Within LAK, a neutral Te vacancy in a sheet of GeTe (36-atom cell) is found to have an ionisation energy of 3.88 eV.
Within hybrid DFT (HSE06), the (10-10) surface of 2H-SiC (P63mc) (8.0 Å film, hydrogen-capped) is found to have an ionisation energy of 5.60 eV.
Within DFT (LDA), a 2D sheet of BiSbTe3 (#160) (2 monolayers) (remark: doubtful) is found to have an ionisation energy of 5.11 eV.
Within optB88-vdW, a sheet of MoSeTe (R3m) (1 layer) (remark: doubtful) is found to have an ionisation energy of 5.00 eV.
ordered Hf0.5Zr0.5O2 (100) (#119) (film 6.0 angstroms in thickness) was studied in optB88-vdW, where its ionisation energy equals 6.71 eV.
Within DFT (r2SCAN), the (001) surface of rock-salt SrO (Fm-3m) (7.8 Å film) is found to have an ionisation energy of 3.74 eV.
M'-type yttrium orthotantalate (010) (film 16.3 angstroms in thickness) was studied in DFT (PBEsol), where its ionisation energy equals 7.63 eV.
The (11-20) surface of ZnSiN2 (P3m1) (4.6 Å film) was studied in DFT (PBE), where its ionisation energy equals 5.59 eV.
A sheet of Ga2SeS (P63mc) (4 layers) was studied in DFT (PBE) (remark: doubtful), where its ionisation energy equals 5.86 eV.
Al3GaIn2P3As3 (010) (#8) (film 18.2 angstroms in thickness) was studied in DFT (PBEsol), where its ionisation energy equals 5.25 eV.
Within HSE06@PBE, a sheet of SnBiSbS4 (remark: doubtful) is found to have an ionisation energy of 6.16 eV.
A slab model of the (010) surface of zirconium(IV) oxide (ZrO2) (t ≈ 8 Å, outermost Zr atoms replaced with Hf) was studied in revPBE, where its ionisation energy equals 3.70 eV.
Ti2CaSrO6 (100) (#121) (film 8.2 angstroms in thickness) was studied in DFT (PBE), where its ionisation energy equals 6.07 eV.
AlGa2P2As (11-20) (#156) (film 5.9 angstroms in thickness) was studied in DFT (PBE), where its ionisation energy equals 5.40 eV.
A 2D sheet of InBiSe3 was studied in HSE06@PBE (remark: doubtful), where its ionisation energy equals 6.13 eV.
When Sn3N4 (Fd-3m) is measured, the ionisation energy is 5.9 eV (film). beta-tritin tetranitride (0001) (film 8.6 angstroms in thickness) was studied in DFT (PBE), where its ionisation energy equals 5.52 eV.